When a sheet of WSTe (space group R3m) (layer count 2) is calculated with HSE06+D3, the average nearest-neighbor distance ⟨dNN⟩ is 2.507 Å, the vertical distance between the top and bottom atoms is 9.874 Å and the average interlayer spacing is 6.372 Å.
When D022 VPt3 (space group I4/mmm) is calculated with LDA (VWN), the net spin moment is 0.00 Bohr magnetons per atom. Experimentally, it has a saturation moment per atom of 0.025 μB (4.2 K, high-field magnetization to 150 kOe).
We ran OFR2 on a neutral N interstitial in RuCo2NiAl4 (space group P4/mmm) (32-atom cell) and found that its mean density of states in a window of roughly ±0.4 eV centred on EF is 0.431 states/eV per atom.
We ran DFT (r2SCAN) on a neutral vacant Cu site (Va_Cu) (site 1 of 2) in Cu6InGa (space group P-6m2) (vs. pure elements, 24 atoms/cell) and found that its ΔEf is 0.67 eV.
We ran OFR2 on Mo2AlC (space group R3m) and found that its mean density of states in a window of roughly ±0.2 eV centred on EF is 0.546 states/eV per atom and its mean Fermi velocity ⟨vF⟩ is 4.286 10⁵ m/s.
We ran DFT (PBEsol) on the (110) surface of NbW3 (space group Fm-3m) (6.7 Å thin film) and found that its WF is 4.83 eV.
When PbSnSeTe (space group P2/m) is calculated with DFT (PBEsol), the average volume per atom is 30.0 Å³/atom.
When Hf substituting for Zr in ZrVB4 (space group P6/mmm) (1 in 4) is calculated with optB86b-vdW, the reflectivity at 589 nm is 50.75 %, the optical constant n at 589 nm is 2.758, the k (589 nm) is 2.877, the optical constant n at 193 nm is 2.330 and the k (193 nm) is 1.763.
When the (11-20) surface of SrNiCuSi (space group P-6m2) (6.1 Å thin film) is calculated with DFT (r2SCAN), the mean density of states in a window of roughly ±0.2 eV centred on EF is 0.771 states/eV per atom.
We ran r2SCAN+rVV10 on a sheet of ZrOTe (space group P4/nmm) (2 layers) and found that its conduction-band effective mass is 1.02 m_e.
We ran r2SCAN+D3(BJ) on the (001) surface of RuP3 (space group P-1) (3.6 Å thin film) and found that its surface energy per unit area is 1.74 J m-2.
When Ta3CuPd (space group Fmm2) is calculated with EAM (force field), the average volume per atom is 16.6 Å³/atom.
When the (100) surface of Co3Pt3Ni2 (space group Immm) (9.1 Å thin film) is calculated with DFT (PBEsol), the mean density of states in a window of roughly ±0.2 eV centred on EF is 1.318 states/eV per atom, the near-EF spin polarization is -69.83 % and the maximum spin magnetic moment on a single atom is 1.998 Bohr magnetons.
We ran DFT (r2SCAN) on the (001) surface of V10Mn (space group C2/m) (4.9 Å film) (remark: doubtful) and found that its calculated bandgap is 0.00 eV.
We ran DFT-LDA on a sheet of tantalum(IV) selenide (TaSe2) (space group Cmce) (layer count 3) and found that its mean density of states in a window of roughly ±0.2 eV centred on EF is 0.845 states/eV per atom.
When the (001) surface of GeO2 (space group C2/m) (10.5 Å film) is calculated with hybrid DFT (HSE06), the valence band maximum below the vacuum level is 9.63 eV.
We ran rev-vdW-DF2 on the (11-20) surface of HfZrCTe (space group P-3m1) (8.7 Å thin film) and found that its calculated bandgap is 0.00 eV.
When Hf on the Zr site (Hf_Zr) in AgFeZr2F11 (space group C2/m) (1-in-4 replacement) is calculated with MN15 (remark: doubtful), the calculated largest energy gap near the Fermi level is 6.045 eV.
When the (100) surface of PtAu (space group Cmmm) (9.7 Å film) is calculated with DFT (r2SCAN), the surface energy per unit area is 1.86 J m-2.
We ran DFT (r2SCAN) on Ga on the Si site (Ga_Si) in silicon diphosphate (SiP2O7) (space group P2_1/c) (1-in-4 replacement) and found that its ΔE_sub is 4.42 eV.
When GaAl3SbPAs2 (space group Amm2) is calculated with hybrid DFT (HSE06), the conduction-band effective mass is 0.27 m_e.
When Sn4Se3STe4 (space group Cm) is calculated with HSEsol, the calculated bandgap is 0.00 eV.
We ran AM05 on TiCr3CuTe8 (space group R3m) and found that its mean density of states in a window of roughly ±0.4 eV centred on EF is 0.452 states/eV per atom, its near-EF spin polarization is 37.10 % and its maximum spin magnetic moment on a single atom is 2.953 Bohr magnetons.
We ran r2SCAN+SOC on the (11-20) surface of KCdBiCl6 (space group P312) (6.9 Å thin film) (remark: doubtful: it includes the strain energy of another functional's geometry) and found that its surface energy per unit area is 0.18 J m-2.